DFT results

With r²SCAN, we obtain for Y4RhNi (C2/c) a minimum interatomic distance of 2.723 Å. Calculations on a neutral vacancy on the As sublattice (site 1 of 2) in Ga4N3As (Pm) (32-atom cell) with r²SCAN yield an average outward relaxation of the first-neighbor shell around the defect of -0.360 Å and a largest displacement magnitude among host-lattice atoms of 0.784 Å. Calculations on YFeAl4 (Pmma) with PBEsol yield a mean atomic volume of 16.8 Å³ per atom. Calculations on SrCaNb2O6 (I-42m) with MACE-MPA-0 (machine-learned potential) yield a mean atomic volume of 13.1 Å³ per atom. With HISS, we obtain for a (1 0 0)-oriented surface of B3N2P (I-4m2) (5.5 Å film) a theoretical E_gap of 1.53 eV. With HSE06, we obtain for a neutral vacancy on the In sublattice (site 3 of 3) in Sc2RhIn8 (P4/mmm) (33-atom cell) a density of states within about 0.4 eV of the Fermi energy of 0.330 states/eV per atom. With r2SCAN+SOC, we obtain for a (1 0 0)-oriented surface of SrAgAl2Si (Imm2) (8.4 Å film) a theoretical E_gap of 0.00 eV. With r²SCAN, we obtain for Hf3MoN4 (C2/m) a mean atomic volume of 11.2 Å³ per atom. With r2SCAN+D3(BJ)-ATM, we obtain for neutral interstitial N in Hf2InN (R3m) (28-atom cell, from the pure elements) a formation enthalpy of 0.01 eV. Experimentally, undoped SnS2 (4-layer polytype, P63mc) has a band gap of 2.22 eV (optical absorption). Calculations on a Cd-on-Sn substitution in 4H-tin disulfide (P6_3mc) (1 in 18) with HSE06+D3(BJ) yield a theoretical maximum bandgap in the neighbourhood of the Fermi energy of 1.174 eV, a theoretical energy gap between occupied and unoccupied states of 0.361 eV, a net μ_spin per cell of 2 Bohr magnetons and a maximum local spin moment of 0.247 Bohr magnetons. With r²SCAN, we obtain for neutral Zn on the Hg site in HgZn2S2Se (R3m) (24-atom cell, from the pure elements) a formation enthalpy of -1.50 eV. With r2SCAN+SOC, we obtain for Cd substituting for In in Au6In (P4/mmm) (1 in 4) (remark: doubtful: the k-mesh, or the interpolation on it, may be too coarse) a density of states within about 0.4 eV of the Fermi energy of 0.308 states/eV per atom.